* Ti3VO6 [R3], +2.25% uniaxial deformation along [11-20]: MACE-MPA-0 (machine-learned potential) V/N 11 A^3/atom
* hexagonal Ta5Si3: PBEsol V/N 16 A^3/atom [measured: Ta5Si3 (I4/mcm): volume 15.76 Å³/atom (diffraction)]
* PbTi2SnSe6 [P4/mmm]: SevenNet-l3i5 (machine-learned potential) V/N 25 A^3/atom
* NiCu2Hg [P4/mmm]: MACE-MPA-0 (machine-learned potential) V/N 14 A^3/atom
* TiWTaC3 [C2/c]: PBEsol V/N 10 A^3/atom
* In4NPAs2 [Cm], under biaxial strain of +2.4% in the (001) plane: LDA V/N 24 A^3/atom
* ZnSnF6 [Pm], under biaxial strain of -1.5% in the (100) plane: PET-OMAD-S (machine-learned potential) V/N 13 A^3/atom [measured: unstrained ZnSnF6 (R-3): volume 13.55 Å³/atom (diffraction)]
* MgNb2O6 [P-421m], +2.25% uniaxial deformation along [110]: MACE-MPA-0 (machine-learned potential) V/N 12 A^3/atom [measured: unstrained MgNb2O6 (Pbcn): volume 11.31 Å³/atom (diffraction)]